Crystal & Symmetry & System & Functional & Remark & Calculated smallest direct gap [eV] & experiment \\
\hline
SiC & Imm2 & biaxially strained by -1.5% in the (001) plane & HSE06@PBE & - & 1.550 & unstrained SiC (cubic, F-43m): smallest direct gap 6.0 eV (300 K) \\
Mo₃WS₈ & Pmm2 & (010) in-plane biaxial strain of +1.6%, no out-of-plane cell relaxation & GFN1-xTB (tight binding) & doubtful: it relaxed to a cell whose proportions differ from the given one's by over 8% & 1.069 & - \\
cubic perovskite SrTiO₃ & - & - & DFT-HSE06 & - & 3.634 & smallest direct gap 3.77 eV (cubic perovskite, single crystal, 300 K, spectroscopic ellipsometry) \\
InS & P6₃/mmc & - & GW (G0W0 from PBE) & - & 1.466 & InS (Pnnm): smallest direct gap 2.44 eV (single crystal, 300 K, optical measurements) \\
BiTeI & - & sheet & PBE+rVV10L & - & 1.933 & - \\
t-Se & - & - & DFT (LDA) & - & 0.943 & smallest direct gap 1.95 eV (at an unstated temperature) \\
CuGaSiO₄ & Cc & - & r2SCAN+D4 & - & 1.268 & - \\
wurtzite ZnS & P63mc & -1% biaxial strain in the (0001) plane & HSE06@PBE & - & 3.235 & unstrained ZnS (2H, P63mc): band gap 3.91 eV (2 K, gap at Gamma) \\
InGa₅Al₂P₈ & Cm & - & PBE+D4 & - & 1.168 & - \\
wurtzite InP & - & - & DFT-HSE06 & - & 1.540 & InP (P63mc): band gap 1.42 eV (nanostructure, 300 K, photoluminescence) \\
NaLaHf₂O₆ & P4/mmm & P = 12 GPa & PBE0 & - & 6.123 & - \\
Sc3InN4 & P4/mmm & +2% uniaxial strain along [100] & DFT (LDA) & - & 0.167 & - \\